DFT results

compound & space group & method & remark & result & measured \\
\hline
MgNi3C & Pm-3m & r2SCAN with spin–orbit coupling & - & net spin magnetization 0.12 T & - \\
monoclinic C₉H₈N₂O & P2₁ & r2SCAN+rVV10 & - & average volume per atom 8.7 Å3/atom & volume 9.17 Å³/atom (130 K, diffraction) \\
trigonal Ni₂InTe₃ & P3̄m1 & r2SCAN+rVV10 & metallic, and in good metals electrons carry most of the heat & B/G ratio 1.97; longitudinal sound velocity 3.42 km/s; transverse acoustic velocity 1.88 km/s; mean sound velocity v_m 2.09 km/s; θ_Debye 221 K; lower limit of lattice thermal conductivity 0.50 W/m·K & - \\
Cs3PuCl7 & Cm & r2SCAN+rVV10 & - & magnetic moment on the plutonium atom 3.85 Bohr magnetons & - \\
monoclinic GaPSe₂S₂ & C2 & r2SCAN+rVV10 & - & B/G ratio 1.53; longitudinal sound velocity 3.75 km/s; transverse acoustic velocity 2.22 km/s; mean sound velocity v_m 2.45 km/s; θ_Debye 253 K; lower limit of lattice thermal conductivity 0.55 W/m·K & - \\
triclinic C₁₈H₄Cl₄N₄S₄ & P1̄ & r2SCAN+rVV10 & - & effective mass of electrons at an angle of 5° to [011] 0.62 m0; effective mass of electrons at an angle of 23° to [011̄] 3.6 m0 & - \\
cubic NbCo₄Ga & F4̄3m & DFT-r2SCAN & - & g(E_F) 0.89 per eV per atom & - \\
tetragonal SrScPd & P4/nmm & DFT-r2SCAN & - & free-carrier plasma frequency 3.00 eV; rms electron group velocity at E_F 3.31 ×10⁵ m/s; resistivity–mean free path product (ρλ) 19.5 ×10⁻¹⁶ Ω m²; smallest principal plasma frequency 1.89 eV; largest principal plasma frequency 3.42 eV; figure of merit ρλ along the optimal transport axis 15.3 ×10⁻¹⁶ Ω m² & - \\
rhombohedral Sr₂Ir₅Zn₁₂ & R3̄m & DFT-r2SCAN & - & free-carrier plasma frequency 2.34 eV; rms electron group velocity at E_F 2.47 ×10⁵ m/s; resistivity–mean free path product (ρλ) 23.9 ×10⁻¹⁶ Ω m²; smallest principal plasma frequency 2.10 eV; largest principal plasma frequency 2.76 eV; figure of merit ρλ along the optimal transport axis 17.5 ×10⁻¹⁶ Ω m² & - \\
monoclinic Cs₂CdZn₂O₄ & C2/m & DFT-r2SCAN & - & energy offset between the first and second valence bands 0.34 eV & - \\
tetragonal Rb₃NpF₈ & I4/mmm & r2SCAN+U & - & principal EFG component V_zz at the F site 7.08 ×10²¹ V/m²; EFG asymmetry (F) 0.21 & - \\
Ti8Al4C3O & P-3m1 & DFT-r2SCAN & - & average interband dielectric loss factor ε″ over the 800–2500 nm band 30 & - \\
SrLaAg10 & Pmmm & DFT-r2SCAN & - & lightness (L*) 88; colour parameter a* -2; CIELAB yellow-blue coordinate b* 8; colour coordinate C* (CIELAB) 8 & - \\
NiSnF6 & R-3 & r2SCAN+U & - & average volume per atom 12.9 Å3/atom & volume 13.18 Å³/atom (diffraction) \\
monoclinic La₄C₇ & P2₁/c & DFT-r2SCAN & - & second-order elastic constant C44 30.6 GPa; second-order elastic constant C55 45.6 GPa; second-order elastic constant C66 41.8 GPa; second-order elastic constant C15 4.9 GPa; second-order elastic constant C25 11.7 GPa; second-order elastic constant C35 -8.0 GPa & - \\
orthorhombic Rb₂NaVS₄ & Fddd & r2SCAN+rVV10 shifted to the HSE06 gap & - & calculated blueshift of the absorption onset from the bandgap 0.14 eV; direct absorption edge (α = 10 μm⁻¹) 3.06 eV; α_direct at λ = 589 nm 0.00 per μm; η_max of an ideal 0.5 μm thick solar cell (direct transitions only) 6.3 % & - \\
rhombohedral CaAg₄Ga₂ & R3̄m & DFT-r2SCAN & - & Ga quadrupolar coupling constant C_Q (absolute value) 20.3 MHz; max. NQR freq. (Ga) 10.1 MHz & - \\
A15 Ti₃Sb & - & DFT-r2SCAN & - & formation enthalpy -0.44 eV atom⁻¹ & - \\
chalcopyrite InGaP₂ & - & DFT-r2SCAN & - & effective mass of holes in the a–b plane 0.46 m0; hole effective mass along the c axis 0.45 m0 & - \\
BaAs2 & Pc & r2SCAN+rVV10 & - & energy offset between the first and second valence bands 0.00 eV & - \\
Ag2ZnAl2 & C2/c & DFT-r2SCAN & - & hyperbolic spectral bandwidth Δ(ħω) 0.00 eV; average interband dielectric loss factor ε″ over the 800–2500 nm band 33 & - \\
AgMg5O6 & C2/m & DFT-r2SCAN & - & paramagnetic Curie–Weiss temperature -60 K & - \\
tetragonal Ra₂HfSe₄ & I4/mmm & DFT-HSE06 & - & calculated energy gap 1.29 eV & - \\
sulvanite-type Cu₃NbSe₄ & - & DFT-r2SCAN & - & per-atom electron population of the occupied Cu(3d) states 9.7; centroid of the occupied Cu 3d PDOS (E_VBM = 0) -2.18 eV; per-atom electron population of the occupied Nb(4d) states 4.2; centroid of the occupied Nb 4d PDOS (E_VBM = 0) -3.13 eV; per-atom electron population of the occupied Se(4p) states 4.6; centroid of the occupied Se 4p PDOS (E_VBM = 0) -3.22 eV & - \\